DFT results

When Co21B6Sn2 (Fm-3m) is calculated with PBE, the cell volume per atom is 10.2 Å³ per atom. We ran PET-OMat-S+D3(BJ) (machine-learned potential) on zinc-blende AlP (F-43m) and found that its cell volume per atom is 20.3 Å³ per atom. When MoCSi (I4mm) (+2% biaxial strain in the (001) plane) is calculated with r2SCAN, the cell volume per atom is 13.0 Å³ per atom. When InAl2P3 (Imm2) is calculated with MACE-MPA-0+D3(BJ) (machine-learned potential), the cell volume per atom is 22.0 Å³ per atom. When SnO2 (P42/mnm) is measured, the volume is 11.91 Å³/atom (diffraction). We ran WC on rutile SnO2 (P42/mnm) and found that its cell volume per atom is 12.6 Å³ per atom. In experiments on unstrained MoFe2B4 (Immm), the volume is 8.47 Å³/atom (diffraction). We ran PET-OMat-S (machine-learned potential) on MoFe2B4 (Immm) (+0.75% biaxial strain in the (100) plane) and found that its cell volume per atom is 8.4 Å³ per atom. In experiments on Ta3Sn (Pm-3n), the volume is 18.36 Å³/atom (diffraction). When Ta3Sn (P63/mmc) is calculated with PET-OMAD-S (machine-learned potential), the cell volume per atom is 18.4 Å³ per atom. In experiments on NaSn2 (C2/m), the volume is 28.91 Å³/atom (150 K, diffraction). When NaSn2 (Fd-3m) is calculated with SevenNet-0 (machine-learned potential), the cell volume per atom is 30.8 Å³ per atom.